DFT (r2SCAN) gives Nd₆U₁₂Pt₂₃ (P-3, No. 147) (remark: 4f moments left out) a maximum atomic magnetic moment μ_max of 2.23 μ_B, a saturation magnetization of 0.41 T, an unsigned degree of spin polarisation at E_F of 48 % and an energy of the lowest non-ferromagnetic order relative to the ferromagnetic state of 12 meV per magnetic atom.

r2SCAN+U gives Mn2GeO6 (P42/mnm) a maximum atomic magnetic moment μ_max of 2.54 μ_B, a saturation magnetization of 0.00 T and an energy of the lowest non-ferromagnetic order relative to the ferromagnetic state of -18 meV per magnetic atom.

DFT (r2SCAN) predicts that Lu₂ZrN₃ (P6₃/mmc, No. 194) has a maximum atomic magnetic moment μ_max of 0.22 μ_B, a saturation magnetization of 0.00 T, an unsigned degree of spin polarisation at E_F of 0.00 % and an energy of the lowest non-ferromagnetic order relative to the ferromagnetic state of -4 meV per magnetic atom.

DFT (r2SCAN) gives EuCo5P3 (Cmcm) (remark: the magnetic order is undecided) a maximum atomic magnetic moment μ_max of 6.69 μ_B, a saturation magnetization of 0.42 T, an unsigned degree of spin polarisation at E_F of 16 % and an energy of the lowest non-ferromagnetic order relative to the ferromagnetic state of -17 meV per magnetic atom.

r2SCAN+U predicts that Mg4AlTi7O16 (P-1) (remark: the magnetic order is undecided) has a maximum atomic magnetic moment μ_max of 0.68 μ_B, a saturation magnetization of 0.04 T and an energy of the lowest non-ferromagnetic order relative to the ferromagnetic state of -2 meV per magnetic atom.

DFT (r2SCAN) predicts that Ni3PtN (Pm-3m) (remark: the magnetic order is undecided) has a maximum atomic magnetic moment μ_max of 0.43 μ_B, a saturation magnetization of 0.34 T, an unsigned degree of spin polarisation at E_F of 50 % and an energy of the lowest non-ferromagnetic order relative to the ferromagnetic state of 1 meV per magnetic atom.

r2SCAN+rVV10 predicts that RbLa₂O₂ (I4/mmm, No. 139) (remark: the magnetic order is undecided) has a maximum atomic magnetic moment μ_max of 0.07 μ_B, a saturation magnetization of 0.06 T and an unsigned degree of spin polarisation at E_F of 85 %.

DFT (r2SCAN) gives La₃CoGa₂ (P4/mmm, No. 123) a maximum atomic magnetic moment μ_max of 1.63 μ_B, a saturation magnetization of 0.00 T, an unsigned degree of spin polarisation at E_F of 0.00 % and an energy of the lowest non-ferromagnetic order relative to the ferromagnetic state of -27 meV per magnetic atom.

DFT (r2SCAN) gives FeNiRh₂Zn₂ (P-3m1, No. 164) a maximum atomic magnetic moment μ_max of 3.34 μ_B, a saturation magnetization of 0.68 T, an unsigned degree of spin polarisation at E_F of 24 % and an energy of the lowest non-ferromagnetic order relative to the ferromagnetic state of 68.3 meV per magnetic atom.

r2SCAN+U gives NiRe₂O₈ (P2₁3, No. 198) a maximum atomic magnetic moment μ_max of 1.73 μ_B, a saturation magnetization of 0.00 T and an energy of the lowest non-ferromagnetic order relative to the ferromagnetic state of -2 meV per magnetic atom.

DFT (r2SCAN) predicts that HfFe₂B₄ (Immm, No. 71) (remark: the magnetic order is undecided) has a maximum atomic magnetic moment μ_max of 2.50 μ_B, a saturation magnetization of 0.90 T, an unsigned degree of spin polarisation at E_F of 7 % and an energy of the lowest non-ferromagnetic order relative to the ferromagnetic state of 3 meV per magnetic atom.

DFT (r2SCAN) predicts that V8Ru3Pd (P4/mmm) has a maximum atomic magnetic moment μ_max of 0.87 μ_B, a saturation magnetization of 0.19 T and an unsigned degree of spin polarisation at E_F of 13 %.

DFT (r2SCAN) gives CrSnSbO₆ (P4₂nm, No. 102) a maximum atomic magnetic moment μ_max of 2.43 μ_B, a saturation magnetization of 0.00 T and an energy of the lowest non-ferromagnetic order relative to the ferromagnetic state of -2 meV per magnetic atom.

r2SCAN+rVV10 gives GdTaO4 (P2/c) a maximum atomic magnetic moment μ_max of 6.87 μ_B, a saturation magnetization of 0.00 T and an energy of the lowest non-ferromagnetic order relative to the ferromagnetic state of -1 meV per magnetic atom. Measurements on GdTaO4 (C2/c) find a saturation moment per atom of 1.147 μB (powder, saturating magnetisation at 2 K and 9 T).

DFT (r2SCAN) gives Fe₃Ga₂ (P4/mmm, No. 123) a maximum atomic magnetic moment μ_max of 2.69 μ_B, a saturation magnetization of 0.00 T, an unsigned degree of spin polarisation at E_F of 0.00 % and an energy of the lowest non-ferromagnetic order relative to the ferromagnetic state of -55 meV per magnetic atom.

DFT (r2SCAN) gives Mn₇Ge₄ (Cm, No. 8) a maximum atomic magnetic moment μ_max of 3.82 μ_B, a saturation magnetization of 0.00 T, an unsigned degree of spin polarisation at E_F of 0.00 % and an energy of the lowest non-ferromagnetic order relative to the ferromagnetic state of -12 meV per magnetic atom.